## Fe<sub>2</sub>Ir<sub>3</sub> (space group C2/m, no. 12), spin spiral with a rotation angle of 120°
r2SCAN results
magnetic moment per atom: 0.00 μB per atom

## Au4Mg3 (space group Immm)
optB88-vdW results
remark: doubtful: it includes the strain energy of another functional's geometry
ΔH<sub>f</sub>: -0.60 eV atom⁻¹

## Au<sub>9</sub>InSn<sub>2</sub> (space group P-6m2, no. 187), ε<sub>biax</sub> = +3% in the (0001) plane, all other strains zero
PBEsol results
near-Fermi-level density of states (DOS, window half-width ≈ 0.4 eV): 0.346 states/eV per atom
mean in-plane stress (negative in compression): 4.814 GPa

## CdHg<sub>2</sub>S<sub>2</sub>Se (space group R3m, no. 160)
vdW-DF-cx results
elastic stiffness coefficient c<sub>44</sub>: 8.50 GPa
Poisson's ratio (Hill): 0.411
aggregate compressional wave velocity V<sub>P</sub>: 3.235 km s⁻¹
transverse elastic wave velocity in the polycrystal: 1.255 km s⁻¹
Debye temperature Θ<sub>D</sub> from the average sound velocity: 141.3 K

## In<sub>3</sub>GaTeSe<sub>2</sub>S (space group P2/m, no. 10), strained +1.5% in shear between [100] and [010]
optB88-vdW results
theoretical E<sub>g</sub>: 0.39 eV

## TiTaMoCo (space group F-43m)
r2SCAN results
unit-cell parameter a: 6.184 angstrom
crystallographic density D<sub>x</sub>: 10.78 g/cm3
average nearest-neighbor distance ⟨d<sub>NN</sub>⟩: 2.678 angstrom

## TaNiCo<sub>4</sub> (space group F-43m, no. 216)
r2SCAN results
remark: doubtful
K<sub>0</sub>: 213 GPa

## ZrNiGa (space group P6<sub>3</sub>/mmc, no. 194)
r2SCAN results
near-Fermi-level density of states (DOS, window half-width ≈ 0.2 eV): 0.886 states/eV per atom

## MnCuSi<sub>2</sub> (space group P2<sub>1</sub>, no. 4)
PET-OMat-S (machine-learned potential) results
ΔH<sub>f</sub>: -0.21 eV atom⁻¹

## CuSiO<sub>3</sub> (space group Pmma, no. 51), -2.4% equibiaxial strain in (001)
PBEsol+D3(BJ) results
remark: not the ground state
largest local spin magnetic moment μ<sub>spin</sub>: 0.627 μB

## FeCo<sub>2</sub>Sn (space group P4/mmm, no. 123)
PBEsol results
remark: doubtful
crystallographic density D<sub>x</sub>: 9.428 g/cm3

## CaB<sub>2</sub>Se<sub>4</sub> (space group I4/m, no. 87)
HSE06 results
ΔH<sub>f</sub>: -0.68 eV atom⁻¹

## In<sub>2</sub>S<sub>2</sub>Se (space group I4<sub>1</sub>md, no. 109)
PET-OMat-S (machine-learned potential) results
arithmetic mean of the Voigt and Reuss shear moduli: 3.84 GPa
Hill-averaged Young's modulus: 10.73 GPa
elastic stiffness coefficient c<sub>11</sub>: 29.01 GPa
elastic stiffness coefficient c<sub>12</sub>: 16.29 GPa
elastic stiffness coefficient c<sub>13</sub>: 9.18 GPa
elastic stiffness coefficient c<sub>33</sub>: 30.38 GPa

## beta-tridymite SiO2 (space group P63/mmc), +0.75% shear strain between [11-20] and [0001]
BKS (force field) results
total energy per atom referenced to zero strain: 0.139 meV/atom
shear stress τ: 0.352 GPa

## ScB<sub>3</sub>N<sub>4</sub> (space group Cm, no. 8)
r²SCAN+rVV10 results
mean atomic volume: 9.0 Å³ per atom

## tetrataenite (NiFe)
PBEsol results
magnetic moment per atom: 1.57 μB per atom
observed: Fe0.5Ni0.5 (alloy, Fm-3m): saturation moment per atom = 1.65 μB (magnetisation)

## Zr2NbRh2 (space group Immm)
HISS results
lowest q = 0 optical phonon frequency ν<sub>opt</sub> (minus sign if imaginary): 96.86 cm^-1

## Au<sub>4</sub>Al<sub>4</sub>TeSe<sub>7</sub> (space group Pm, no. 6)
PBEsol results
crystallographic density D<sub>x</sub>: 6.344 g/cm3
average nearest-neighbor distance ⟨d<sub>NN</sub>⟩: 2.432 angstrom
unit-cell parameter a: 7.594 angstrom
b-axis length: 7.960 angstrom
c lattice constant: 7.674 angstrom
∠(a, c) of the conventional cell: 117.2 degrees

## CeCu₂Sn₂ (space group I4/mmm)
r2SCAN results
mean atomic volume: 21.3 Å³ per atom

## MgSc<sub>2</sub>SiSe<sub>6</sub> (space group R-3, no. 148)
r2SCAN results
ΔH<sub>f</sub>: -1.26 eV atom⁻¹

## In<sub>7</sub>GaSe<sub>4</sub>S<sub>4</sub> (space group P3m1, no. 156), -3% equibiaxial strain in (0001)
LDA results
theoretical E<sub>g</sub>: 0.89 eV

## PtMo<sub>2</sub>Se<sub>4</sub>Te<sub>2</sub> (space group P3m1, no. 156)
LDA results
near-Fermi-level density of states (DOS, window half-width ≈ 0.2 eV): 0.328 states/eV per atom

## HfWO<sub>4</sub> (space group I4<sub>1</sub>md, no. 109), at the lattice parameters of IrWO<sub>4</sub>
vdW-DF-cx results
near-Fermi-level density of states (DOS, window half-width ≈ 0.4 eV): 0.376 states/eV per atom

## PbGe<sub>7</sub> (space group P-4m2, no. 115)
PET-OMat-S (machine-learned potential) results
ΔH<sub>f</sub>: 0.10 eV atom⁻¹

## LaCo2 (space group Fd-3m), spins ferromagnetic
PBEsol results
remark: doubtful
magnetic moment per atom: 0.04 μB per atom

## SrV<sub>2</sub>O<sub>5</sub> (space group Pmmn, no. 59)
MACE-MPA-0 (machine-learned potential) results
K<sub>0</sub>: 65 GPa

## CI<sub>2</sub>Se<sub>4</sub> (space group Pna2<sub>1</sub>, no. 33)
r²SCAN+rVV10 results
remark: doubtful: it relaxed to a cell whose proportions differ from the given one's by over 8%
orientationally averaged effective hole mass (harmonic average): 2.057 m_e

## ferroelectric LiTaO<sub>3</sub>
GW (G0W0 from PBEsol) results
theoretical E<sub>g</sub>: 5.41 eV
observed: band gap = 4.8 eV

## Ge2STe (space group R3m), +1.5% biaxial strain in the (0001) plane
optB88-vdW results
remark: without LO-TO splitting
ω<sub>max</sub>(Γ): 210 cm^-1

## MgCdGe (space group F-43m, no. 216), +1.5% [111] uniaxial strain
MS0 results
mean atomic volume: 22.1 Å³ per atom

## AuTlI4 (space group C2/m), at 0.5 GPa
HSEsol results
theoretical min. direct gap: 1.039 eV
optical transition energy (median): 3.462 eV

## 15R-SiC (space group R3m), +1.6% uniaxial strain along [1-100]
MEAM (force field) results
mean atomic volume: 10.4 Å³ per atom
observed: unstrained SiC (P3m1): volume = 10.35 Å³/atom (diffraction)